Computed values

Measurements on K10Zn4Ge4S17 (cubic) find a band gap of 3.34 eV. HSE06 hybrid DFT gives tetragonal K₁₀Zn₄Ge₄S₁₇ in I-4m2 a calculated energy gap of 3.17 eV.

HSE06 hybrid DFT gives monoclinic Ca₂CdSb₂ in Pm a calculated energy gap of 0.49 eV.

When NaNbO3 (Pbcm) is measured, the band gap is 3.4 eV (approximate typical value). r2SCANh gives rhombohedral sodium niobate (NaNbO₃) in R3c a calculated energy gap of 4.19 eV.

HSE06 hybrid DFT predicts that tetragonal Li₂CuAgH₄ in I-42m has a calculated energy gap of 1.63 eV.

DD-r2SCANH with spin-orbit coupling gives tetragonal MgBe₃Te₄ in I-42m a calculated energy gap of 2.88 eV.

Experiment gives Ga0.75Al0.25As (alloy, F-43m) a band gap of 1.81 eV (film, 300 K, direct, reflectivity). DD-r2SCANH with spin-orbit coupling gives luzonite Ga₀.₇₅Al₀.₂₅As a calculated energy gap of 1.64 eV.

HSE06 hybrid DFT predicts that monoclinic Cu₂Mg₂Hg₃CdGa₂Te₁₀ in C2 has a calculated energy gap of 1.11 eV.

r2SCAN meta-GGA predicts that rhombohedral UTe₇O₂₄ in R-3 has a calculated energy gap of 2.00 eV.

When La4Ti3O12 (R-3) is measured, the band gap is 3.95 eV (powder, diffuse reflectance onset). r2SCANh predicts that trigonal La₄Ti₃O₁₂ in P31c has a calculated energy gap of 4.32 eV.

r2SCAN+U gives orthorhombic Zn₁₀Ni₃O₁₆ in Cmce a calculated energy gap of 0.00 eV.

r2SCAN meta-GGA predicts that CsZnAl2As3 in P42/mmc has a calculated energy gap of 0.72 eV.

Experiment gives Hg2Ta2O7 (Fd-3m) a band gap of 1.8 eV. HSE06 hybrid DFT gives Hg2Ta2O7 in Fd-3m a calculated energy gap of 2.10 eV.

HSE06 hybrid DFT predicts that cubic NbV₃Co₄Si₄ in P-43m has a calculated energy gap of 1.35 eV.

Experiment gives Ba2WO5 (Pnma) a band gap of 3.9 eV (powder, UV-vis diffuse reflectance). r2SCAN meta-GGA predicts that orthorhombic Ba₂WO₅ in Pnma has a calculated energy gap of 3.25 eV.

GW (G0W0@r2SCAN) predicts that orthorhombic beryllium diphosphide (BeP₂) in Pna2₁ (start: r²SCAN) has a calculated energy gap of 2.25 eV.

HSE06 hybrid DFT predicts that trigonal YScO₂Se in P3m1 has a calculated energy gap of 2.68 eV.

HSE06 hybrid DFT gives CdBe5Se6 in P-4m2 a calculated energy gap of 3.23 eV.

In experiments on CdTe (P63mc), the band gap is 1.47 eV (film, UV-Vis absorption). HSE06 hybrid DFT gives hexagonal cadmium telluride a calculated energy gap of 1.55 eV.

r2SCAN meta-GGA gives Ba2BiAlTe3Se2 in P21/c a calculated energy gap of 1.83 eV.

r2SCAN meta-GGA predicts that tetragonal PbZr₂O₂ in I4/mmm has a calculated energy gap of 0.00 eV.

HSE06 hybrid DFT gives half-Heusler LuPtSb in F-43m a calculated energy gap of 0.53 eV.

HSE06 hybrid DFT predicts that orthorhombic ScAsSe₂S in Pnma has a calculated energy gap of 1.86 eV.

r2SCAN meta-GGA predicts that tetragonal MnFe₃Ni₄ in I4/mmm has a calculated energy gap of 0.00 eV.

r2SCAN meta-GGA predicts that hexagonal CaCu₂Si in P6₃/mmc has a calculated energy gap of 0.00 eV.

GW (G0W0@r2SCAN) gives trigonal Co₂Al₄O₉ in P-3c1 a calculated energy gap of 3.05 eV.

QSGW gives HgTi2O5 in P-1 a calculated energy gap of 5.29 eV.

HSE06 hybrid DFT gives monoclinic PtSnO₄ in P2/m a calculated energy gap of 1.54 eV.

HSE06 hybrid DFT gives orthorhombic BiGeTe₃ in Cmc2₁ a calculated energy gap of 0.88 eV.

HSE06 hybrid DFT predicts that Mg14CdZnO16 in P4/mmm has a calculated energy gap of 4.56 eV.

DD-r2SCANH with spin-orbit coupling predicts that LiCu3Re6Te3S8 in R-3c has a calculated energy gap of 1.76 eV.

In the lab, CsDyCdSe3 (Cmcm) shows a band gap of 2.51 eV (single crystal, (001) face). HSE06 hybrid DFT predicts that CsDyCdSe3 in Cmcm (remark: 4f levels left out) has a calculated energy gap of 3.11 eV.

HSE06 hybrid DFT gives rhombohedral Y₂CS in R-3m a calculated energy gap of 0.45 eV.